Calculated properties

Compound  Symmetry  Case  Theory  Remark  Result  experiment
hcp lanthanum  P63/mmc  -  r2SCAN  without LO-TO splitting  highest phonon wavenumber at q = 0 (without LO–TO splitting) 59 cm-1  -
ordered Mg0.8Cd0.2S  R3m  -  MACE-MPA-0 (machine-learned potential)  -  V/N 24 A^3/atom  -
B2NP  P3m1  -1% [1-100] uniaxial strain  PBEsol  -  mean transverse normal strain 0.133 %  -
wurtzite zinc sulfide  P63mc  starting prototype: wurtzite  LDA  -  relative total energy (P63mc phase taken as zero) 2.40 meV atom⁻¹  -
LiCrPBr  P3m1  +3% (0001) biaxial strain  HSE06  -  highest spin magnetic moment among all atomic sites 3.310 μB  -
thortveitite (scandium disilicate)  -  -2% (001) biaxial strain  rigid-ion Morse (force field)  -  elastic strain energy 7.145 meV atom⁻¹; average in-plane stress (σ_xx + σ_yy)/2 (tensile > 0) -5.085 GPa  -
arsenic trisulfide (As2S3)  -  two-dimensional crystal  PBEsol+D3  -  CBM depth below vacuum 3.7 eV  -
Fe3Co  Pmm2  -  PBE  -  density of states within about 0.2 eV of the Fermi energy 1.364 states/eV per atom; average Fermi velocity 2.746 10⁵ m/s  -
InGaPSb  P3m1  -  PBEsol  -  unit-cell edge length a 4.198 Å; c-axis lattice parameter 7.068 Å; D_calc 5.191 g/cm3; mean NN distance 2.551 Å; shortest Ga–neighbor distance in the first coordination shell 2.504 Å; maximum first-shell Ga–neighbour separation r_max 2.656 Å  -
LaBiAl2O6  R32  -  PBE  -  conduction-band effective mass 0.33 m_e  -
monoclinic GaInO3  -  -  PBEsol  -  V/N 13 A^3/atom  GaInO3 (P63/mmc): volume = 11.42 Å³/atom (diffraction)
zinc metasilicate (ZnSiO3)  C2/m  -  LDA  -  compression modulus 193 GPa  ZnSiO3 (clinopyroxene P21/c): bulk modulus = 68 GPa (high-pressure phase)
Cd6S2SeTe3  Cm  +2% biaxial strain in the (001) plane, other dimensions held  LDA  -  theoretical E_gap 0.3 eV  -
TaNbS5  P2/m  -  LDA  doubtful: it includes the strain energy of another functional's geometry  formation energy per atom -0.7 eV/atom  -
TiSi2O6  C2  -1% [010] uniaxial strain  rigid-ion Morse (force field)  -  V/N 14 A^3/atom  -
MoSi2-type Cr2Al  -  -1% [110] uniaxial strain  PBEsol  without LO-TO splitting  highest phonon wavenumber at q = 0 (without LO–TO splitting) 396 cm-1  -
PbSnSbF  Amm2  -  HSEsol  -  theoretical E_gap 0.0 eV  -
ordered Mg0.25Zn0.75O  C2/m  -  LDA  without LO-TO splitting  highest phonon wavenumber at q = 0 (without LO–TO splitting) 537 cm-1  -
Ga3AlP2As2  Amm2  -1.2% [010] uniaxial strain  PET-OMat-S+D3(BJ) (machine-learned potential)  -  elastic strain energy 1.087 meV atom⁻¹; stress along the uniaxial loading direction (positive for tension) -1.405 GPa  -
AlP  Fm-3m  on the lattice of AlAs  LDA  without LO-TO splitting  highest phonon wavenumber at q = 0 (without LO–TO splitting) 130 cm-1  unstrained AlP (zincblende, F-43m): zone-centre TO phonon = 54.62 meV (300 K)
Ti3C2Cr  P63/mmc  -  PET-OMat-S (machine-learned potential)  without LO-TO splitting  highest phonon wavenumber at q = 0 (without LO–TO splitting) 701 cm-1  -
tetragonal zirconia  -  constrained to the SnO2 lattice  PBEsol  -  mean NN distance 2.054 Å; average of the 4 shortest interatomic distances from the Zr site 2.054 Å  -
Na2Co2SO6  P-1  -  r2SCAN  -  magnetic moment 0.0 μB/atom  -
Co4B3  C2/c  +0.5% [100] uniaxial strain  PBEsol  -  maximum first-shell Co–neighbour separation r_max 2.230 Å; mean transverse normal strain -0.182 %  -